| Formula | Symmetry | System | Method | Remark | Result | measured |
|---|---|---|---|---|---|---|
| orthorhombic ZnCdAc4O8 | Cmmm | - | HSE06 | doubtful: the cell and its end members may not have kept one structure | energy of mixing from ZnAc2O4 and CdAc2O4 in the I4/mmm structure -0.169 meV/atom | - |
| orthorhombic Ti3Ru3Ni2Al2 | Amm2 | - | WC | - | density of states within about 0.2 eV of the Fermi level 0.665 states/eV per atom | - |
| ZrO2 (zirconium dioxide) | - | (110) slab, about 7 Å thick, with sulfur in place of the outermost oxygen | PBEsol | - | mean distance to the nearest neighbour 2.154 Å; height between the outermost atoms 7.236 Å; distance from a replaced site to the nearest atom of the rest of the film 2.452 Å | - |
| monoclinic In3Ga2Al3As8 | Cm | boron at the aluminum position (B_Al) (site 1 of 3), substituted fraction x = 1/9 | HSE06 | - | theoretical widest gap near the Fermi level 1.222 eV; theoretical gap between filled and empty levels 1.222 eV | - |
| monoclinic WMoS3Te | Pm | - | PET-OMat-S+D3(BJ) (machine-learned potential) | without LO-TO splitting | highest zone-center phonon 433 cm-1 | - |
| PtAu3 | R-3m | (11-20) surface, 4.3 Å film | r2SCAN+SOC | doubtful: it includes the strain energy of another functional's geometry | surface energy 1.5 J/m2 | - |
| LaYIrGa | Amm2 | (010) surface, 6.2 Å film | HISS | doubtful: it includes the strain energy of another functional's geometry | surface energy 1.0 J/m2 | - |
| A15 Cr3Ir | - | - | LDA | - | density of states within about 0.4 eV of the Fermi level 1.315 states/eV per atom | - |
| cubic SnAu | Pm-3m | - | HSE06 | doubtful: it includes the strain energy of another functional's geometry | formation energy 0.0 eV/atom | SnAu (P63/mmc): formation enthalpy = -30.8 kJ/mol (solution calorimetry) |
| Ir2PtGe4 | C2/m | (001) surface, 11.3 Å film | r2SCAN | - | density of states within about 0.2 eV of the Fermi level 0.432 states/eV per atom | - |
| (100) tetragonal LaNiRhSn2 surface | P4/nmm | 8.8 Å thick | r2SCAN | - | theoretical band gap 0.0 eV | - |
| (100) tetragonal NiIn3 surface | P42/mnm | 13.5 Å thick | HSE06 | - | work function 4.2 eV | - |
| MgPb2SnSe4 | C2/m | - | TM | - | hole mass (harmonic mean over directions) 0.219 m_e | - |
| (010) monoclinic Pb4SSeTe2 surface | C2/m | 6.6 Å thick | HSE06 | - | electron affinity 4.2 eV | - |
| Sb3AsS6 | - | tellurium at the sulfur position (Te_S) (site 4 of 6) in a sheet, substituted fraction x = 1/18 | HSE06 | doubtful: the cell isn't fully relaxed | ionization potential 6.1 eV | - |
| (010) monoclinic MgCd2STe2 surface | Cm | 11.0 Å thick | r2SCAN | - | surface energy 0.3 J/m2 | - |
| Ni2Al5 | - | (001) film, about 10 Å thick, with In for the outermost Al | PBEsol | - | mean distance to the nearest neighbour 2.406 Å; height between the outermost atoms 9.690 Å; distance from a replaced site to the nearest atom of the rest of the film 2.642 Å | - |
| trigonal Te (tellurium) | P3121 | substitutional indium (In_Te), substituted fraction x = 1/27 | OFR2 | doubtful: it includes the strain energy of another functional's geometry | substitution energy -0.2 eV | - |
| (100) tetragonal ScRhPtIn surface | I-4m2 | 10.7 Å thick | r2SCAN | - | work function 4.0 eV | - |
| orthorhombic Pb2Cd6Se4TeS3 | Fmm2 | - | HSE06 | - | formation energy -0.6 eV/atom | - |
| hexagonal MgHfPd2 | P63/mmc | neutral palladium-on-magnesium antisite defect (Pd_Mg), 32-site supercell | HSE06 | - | density of states within about 0.4 eV of the Fermi level 0.444 states/eV per atom | - |
| tetragonal MgIr4Zn2Ga | P4/mmm | germanium at the gallium position (Ge_Ga), substituted fraction x = 1/4 | PBEsol | - | substitution energy -0.2 eV | - |
| α-UH2O4 | - | neutral interstitial oxygen (O_i), 56-site supercell | HISS | - | theoretical widest gap near the Fermi level 4.829 eV; theoretical gap between filled and empty levels 4.829 eV | - |
| orthorhombic Mn8BeSn15 | Imm2 | - | HSE06 | - | density of states within about 0.4 eV of the Fermi level 0.421 states/eV per atom; spin polarisation near the Fermi level -33.04 %; largest spin moment on one atom 3.727 μB | - |
| HfSHBr | R3m | sheet, 2 layers | PBEsol | doubtful | electron affinity 5.8 eV | - |
| tetragonal La4Bi3Te | I4/mmm | - | r2SCAN | - | density of states within about 0.4 eV of the Fermi level 0.343 states/eV per atom | - |
| ZrPtZnIn | - | (110) slab, roughly 9 angstroms thick | PBEsol | doubtful | work function 4.5 eV | - |
| β′-molybdenum(VI) oxide | - | gold at the molybdenum position (Au_Mo) (6-fold site), substituted fraction x = 1/8 | HSE06 | doubtful | substitution energy 12.4 eV | - |
| monoclinic MgZn4Se4Te | Cm | - | mBEEF | - | theoretical smallest direct gap 1.866 eV | - |
| tetragonal Cs2UI5Br | I4mm | - | PET-OMat-S (machine-learned potential) | - | formation energy -1.4 eV/atom | - |
| rhombohedral In7NAs6 | R3m | neutral indium monovacancy (V_In) (site 1 of 7), 42-atom supercell, elemental reference states | MACE-MPA-0 (machine-learned potential) | - | formation energy 2.8 eV | - |
| D019 WIr3 | P63/mmc | - | LDA | - | density of states within about 0.4 eV of the Fermi level 0.568 states/eV per atom | - |